DFT results

r²SCAN+D3(BJ) gives TiReS4 (space group #187) (in the WReS4 lattice) a net magnetic moment μ of 0.12 Bohr magnetons per atom.

DFT (PBE) gives ordered Cd0.5Zn0.5Te (space group #156) a mean atomic volume of 32.7 Å3/atom.

DFT (PBEsol) predicts that HfSnO4 (space group #166) has a lowest optical-branch frequency at the BZ center (negative for an imaginary mode) of 111.7 cm-1, a mean electronic dielectric constant ε_∞ of 5.432, a long-wavelength index of refraction (isotropic average) of 2.331 and a birefringence Δn (n_e − n_o) of -0.053.

CHGNet 0.3.0+D3(BJ) (machine-learned potential) gives 1T-HfSe2 (under biaxial strain of -3% in the (0001) plane) (remark: without LO-TO splitting) a highest optical phonon frequency at Γ of 196 cm-1.

SCAN predicts that AlB3As4 (space group Pmm2) (at 1 GPa) (remark: doubtful) has a density of states N(E) averaged over approximately E_F ± 0.2 eV of 0.053 states/eV per atom.

PET-OMAD-S (machine-learned potential) predicts that TaWC2 (space group #123) (under biaxial strain of -0.75% in the (001) plane) has a strain energy of 2.825 meV/atom and an average of the two in-plane principal stresses (tension taken as positive) of -5.786 GPa.

DFT (PBEsol) predicts that BaSrTi2O6 (space group Amm2) (+0.5% uniaxial strain along [100]) has a mean atomic volume of 12.3 Å3/atom.

DFT (PBE) predicts that InLiSe (space group #123) has a mean atomic volume of 26.0 Å3/atom.

DFT (PBEsol) gives a free-standing 2D crystal of ordered TiS1.5Se0.5 a calculated band gap of 0.32 eV.

DFT (r2SCAN) predicts that La2Co2O3Se2 (space group #139) (FM state) has a density of states N(E) averaged over approximately E_F ± 0.2 eV of 0.222 states/eV per atom, a spin polarization near the Fermi level of -94.90 % and a maximum spin magnetic moment on a single atom of 2.508 μ_B. Experimentally, La2Co2O3Se2 (I4/mmm) has an ordered moment of 3.53 μB (for Co, neutron powder diffraction).

DFT (PBE) gives zinc-blende BP (space group F-43m) a density ρ of 2.952 g/cm³, a ⟨d_NN⟩ of 1.969 Å, an a-axis lattice constant of 4.547 Å and an average nearest-neighbor distance at the 4-coordinate B site of 1.969 Å. Experimentally, it has a density of 2.97 g/cm³ (sphalerite, theoretical (X-ray) density) and a = 4.538 Å (zinc blende, single crystal, 100 K, single-crystal XRD).

DFT-LDA predicts that cubic LaAlO3 (space group #221) (+3% uniaxial deformation along [111]) has a strain energy of 11.12 meV/atom and a uniaxial stress (tension positive) of 11.23 GPa.

DFT-LDA predicts that ordered W0.5Mo0.5Te2 (space group #8) has a calculated minimum direct band gap of 0.936 eV.

PBE+SOC predicts that NiIn2 (space group I4/mmm) has a density of states N(E) averaged over approximately E_F ± 0.2 eV of 0.567 states/eV per atom.

PET-OMat-S (machine-learned potential) gives FeCo3 (space group #47) a mean atomic volume of 11.1 Å3/atom.

DFT (PBEsol) gives PbHgSeTe (space group R3m) an a-axis lattice constant of 4.304 Å, a unit cell dimension c of 20.66 Å, a density ρ of 9.231 g/cm³ and a ⟨d_NN⟩ of 2.963 Å.